DFT results

With DFT-PBE, we obtain for a two-dimensional crystal of ZrSnS4 an electron affinity of 6.3 eV. Calculations on Pb2LaNbO6 (Pmm2) (-3% [001] uniaxial strain) with PBE0@PBE yield a theoretical band gap of 3.5 eV. With DFT-PBEsol, we obtain for ordered PdGe0.5Si0.5 (P2_1) (+0.8% biaxial strain parallel to (001)) a density of states within about 0.2 eV of the Fermi level of 0.306 states/eV per atom, an energy relative to the unstrained cell of 0.713 meV/atom and a mean in-plane stress, positive in tension of 0.777 GPa. With r2SCAN+D3(BJ), we obtain for ZrSe2 (P42/nmc) a formation energy of -1.3 eV/atom. As measured, unstrained ZnS (F-43m) has a refractive index of 2.3624 (polycrystal, at 600 nm, 295 K). As measured, unstrained ZnS (cubic, F-43m) has an electronic permittivity of 5.13. With DFT-PBEsol, we obtain for 4H-ZnS ((0001)-plane biaxial strain: +1.6%, cell clamped out of plane) a lowest optical phonon at the zone centre (negative if imaginary) of 53.32 cm⁻¹, a mean electronic relative permittivity of 6.045 and a long-wavelength refractive index (mean over directions) of 2.459. Calculations on HfSnO4 (Cmmm) (-1.5% strain along the [010] axis, no transverse cell relaxation) with DFT-PBE yield a mean distance to the nearest neighbour of 2.080 Å, a shortest distance from O to its first shell of neighbours of 2.074 Å and a longest distance from O to its first shell of neighbours of 2.097 Å. Calculations on a two-dimensional crystal of InBCO with DFT-PBEsol (remark: without LO-TO splitting) yield a highest zone-center phonon of 837 cm-1. With PBE+D3(BJ), we obtain for HfPtSe4 (P2/m) a volume of 22 Å³/atom. Measurements on Sb2Se3 (orthorhombic, Pnma) find a = 11.741, b = 3.962, c = 11.585 Å (40 K, Pnma setting, powder XRD, on the paper's own axes). Measurements on unstrained Sb2Se3 (antimonselite, Pnma) find a density of 5.88 g/cm³. Calculations on Sb2Se3 (Pnma) (-1.5% uniaxial strain along [010]) with PBE+D3(BJ) yield a lattice constant a of 11.73 Å, a lattice constant b of 3.928 Å, a lattice constant c of 11.39 Å, a density of 6.083 g/cm³, a mean distance to the nearest neighbour of 2.687 Å and a shortest distance from Sb to its first shell of neighbours of 2.641 Å. Calculations on half-Heusler TiCoSb (external pressure of 2 GPa) with rev-vdW-DF2 yield a volume of 17 Å³/atom. In the lab, unstrained LaRhO3 (perovskite, Pnma) shows a band gap of 1.6 eV (approximate value). With HSEsol, we obtain for LaRhO3 (R-3c) (on the lattice of LaCoO3) a theoretical band gap of 2.2 eV. Calculations on Pb2ZrHfO6 (P4mm) with BLYP yield a formation energy of -2.8 eV/atom. Calculations on ordered Mg0.25Zn0.75O (Amm2) (-1% [010] uniaxial strain) with DFT-PBE (remark: without LO-TO splitting) yield a highest zone-center phonon of 561 cm-1. With PET-OMat-S (machine-learned potential), we obtain for Y6ScInN8 (P2/m) (remark: without LO-TO splitting) a highest zone-center phonon of 559 cm-1. As measured, unstrained CuInO2 (3-layer polytype, R-3m) has a highest zone-centre phonon of 678 cm⁻¹ (powder, Raman). With PET-OMAD-S (machine-learned potential), we obtain for 2H-CuInO2 (P63/mmc) (+1.2% shear strain between [11-20] and [0001]) (remark: without LO-TO splitting) a highest zone-center phonon of 706 cm-1. Calculations on K2YV5O15 (Cmmm) with PBE+U yield a volume of 12 Å³/atom. Calculations on HfTi2Si2 (I4/mmm) (+2.4% biaxial strain in the (110) plane) with PET-OMat-S (machine-learned potential) yield a volume of 17 Å³/atom. With AM05, we obtain for a sheet of WSSe a lowest optical phonon at the zone centre (negative if imaginary) of 197.0 cm⁻¹. Experiment gives InN (P63mc) a volume of 15.39 Å³/atom (diffraction). Calculations on hexagonal InN with DFT-PBEsol yield a volume of 15 Å³/atom. Calculations on SrAl2PbO6 (Imm2) with DFT-r2SCAN yield a theoretical band gap of 0.5 eV. With SCC-DFTB (tight binding), we obtain for hcp Ag (P63/mmc) (-1.5% biaxial strain in the (11-20) plane) a density of states within about 0.2 eV of the Fermi level of 0.351 states/eV per atom, a mean Fermi velocity of 11.03 10⁵ m/s, an energy relative to the unstrained cell of 2.437 meV/atom and a mean in-plane stress, positive in tension of -1.207 GPa. With PBE+D3(BJ), we obtain for ordered SnS1.75Se0.25 (P3m1) a lattice constant a of 3.689 Å, a lattice constant c of 23.30 Å, a density of 4.707 g/cm³ and a mean distance to the nearest neighbour of 2.597 Å. Calculations on V2CN (P4/mmm) with DFT-r2SCAN yield a density of states within about 0.2 eV of the Fermi level of 0.648 states/eV per atom and a mean Fermi velocity of 4.731 10⁵ m/s. With vdW-DF-cx, we obtain for MnFe2 (C2/m) (-1.5% [100] uniaxial strain) (remark: doubtful) a density of states within about 0.4 eV of the Fermi level of 1.248 states/eV per atom and a largest spin moment on one atom of 1.320 μB. As measured, SnS (Pnma) has a longitudinal speed of sound of 3715 m/s (ultrasonic pulse echo) and a transverse speed of sound of 1701 m/s, or 1.701 km/s (ultrasonic pulse echo). As measured, SnS (phase not stated) has a Debye temperature of 270 K (80 K). With RPBE, we obtain for rock-salt SnS a longitudinal speed of sound in a polycrystal of 4.292 km/s, a transverse speed of sound in a polycrystal of 2.474 km/s and an elastic Debye temperature of 276.8 K. With DFT-PBE, we obtain for VMo2Mn6Ni3 (R-3m) a lattice constant a of 5.121 Å and a lattice constant c of 19.02 Å. Calculations on ordered W0.75Mo0.25S2 (Pmm2) (-1.2% biaxial strain parallel to (010)) with DFT (LDA) yield a volume of 17 Å³/atom. Calculations on InB2P3 (R3) with PET-MAD-S 1.6 (machine-learned potential) yield a volume of 16 Å³/atom. With SevenNet-0 (machine-learned potential), we obtain for a two-dimensional crystal of ordered MoTe1.5S0.5 (both in-plane lattice constants changed by +2.4%) (remark: without LO-TO splitting) a highest zone-center phonon of 298 cm-1. Calculations on MnIn2O4 (Fd-3m) (-0.75% biaxial strain in the (001) plane) with PET-OMat-S (machine-learned potential) yield a lowest optical phonon at the zone centre (negative if imaginary) of 78.66 cm⁻¹. Calculations on CaCd2S3 (Cmmm) with PET-MAD-S 1.6 (machine-learned potential) yield a volume of 24 Å³/atom. Calculations on Ti4WCN4 (P3m1) with DFT-PBEsol yield a density of states within about 0.2 eV of the Fermi level of 0.622 states/eV per atom, a spin polarisation near the Fermi level of 20.01 % and a largest spin moment on one atom of 0.259 μB.